{"compound": "ordered CdTe₀.₇₅Se₀.₂₅", "space_group": "P-43m", "system": "under biaxial strain of -0.5% in the (111) plane", "method": "revPBE", "theoretical band gap E_g [eV]": 0.59}
{"compound": "MoSSe", "space_group": "P3m1", "system": "under biaxial strain of +3% in the (0001) plane", "lab value": "MoSSe (P3m1): optical gap 1.78 eV (film, 1 layer, 0 K, photoluminescence of the neutral exciton)", "method": "HSE06@PBE", "theoretical band gap E_g [eV]": 0.62}
{"compound": "Th₂FeS₅", "space_group": "C2/c", "system": "spin-unpolarized", "method": "HSE06", "theoretical band gap E_g [eV]": 1.77}
{"compound": "InGaPSb", "space_group": "Pmm2", "system": "under biaxial strain of -1% in the (001) plane", "method": "B3PW91", "remark": "doubtful: the run may have ended in a false, metastable or unconverged electronic or spin state", "theoretical band gap E_g [eV]": 0.28}
{"compound": "CrReO₆", "space_group": "P4/mmm", "system": "external pressure of 10 GPa", "method": "PBEsol", "theoretical band gap E_g [eV]": 0.00}
{"compound": "rock-salt AgCl", "lab value": "band gap 3.2 eV (298 K)", "method": "HSE06@PBE", "theoretical band gap E_g [eV]": 2.36}
{"compound": "SnCd₃Br₈", "space_group": "P-6m2", "method": "LDA", "theoretical band gap E_g [eV]": 1.34}
{"compound": "B2 CsBr", "lab value": "band gap 7.3 eV (CsCl type, mostly low-temperature values)", "method": "GW (G0W0 from LDA)", "theoretical band gap E_g [eV]": 6.70}
{"compound": "InVSe₄", "space_group": "P2₁/c", "system": "magnetic ordering: ferromagnetic", "method": "HSE06", "theoretical band gap E_g [eV]": 0.00}
{"compound": "InScAl2O6", "space_group": "P21/c", "method": "HSE06", "theoretical band gap E_g [eV]": 3.47}
{"compound": "ordered Ge₀.₅Sn₀.₅O₂", "space_group": "Cmmm", "method": "LDA (VWN)", "theoretical band gap E_g [eV]": 0.89}
{"compound": "PbCdSe₂", "space_group": "Cm", "system": "constrained to the PbCdS₂ lattice", "method": "PBEsol", "theoretical band gap E_g [eV]": 0.69}